Calculated properties

Within DFT-r2SCAN, V$_{4}$GaC$_{2}$ (Cmcm, no. 63) is found to have a shear modulus of 118.7 GPa and a Young's modulus of 301 GPa.
Measurements on MgAgSb (I-4c2) find a Young's modulus of 55 GPa (polycrystal, nanostructure, indentation). half-Heusler MgAgSb was studied in DFT-r2SCAN, where its shear modulus equals 21 GPa and its Young's modulus equals 57 GPa.
Within DFT-PBEsol, MgTi$_{4}$Co$_{5}$ (R$\bar{3}$m, no. 166) is found to have a shear modulus of 74.1 GPa and a Young's modulus of 194 GPa.
Within DFT-r2SCAN, Ca$_{2}$NI (P6$_{3}$/mmc, no. 194) is found to have a shear modulus of 36 GPa and a Young's modulus of 89 GPa.
Within r2SCAN+rVV10, β-ZrNBr is found to have a shear modulus of 26 GPa and a Young's modulus of 67 GPa.
Nb2BS (P63/mmc) was studied in DFT-r2SCAN, where its shear modulus equals 124 GPa and its Young's modulus equals 307 GPa.
Within DFT-r2SCAN, Tc$_{3}$Co (P6$_{3}$/mmc, no. 194) is found to have a shear modulus of 154 GPa and a Young's modulus of 394 GPa.
ZnVP$_{2}$S$_{6}$ (C2, no. 5) was studied in r2SCAN+rVV10, where its shear modulus equals 22 GPa and its Young's modulus equals 56 GPa.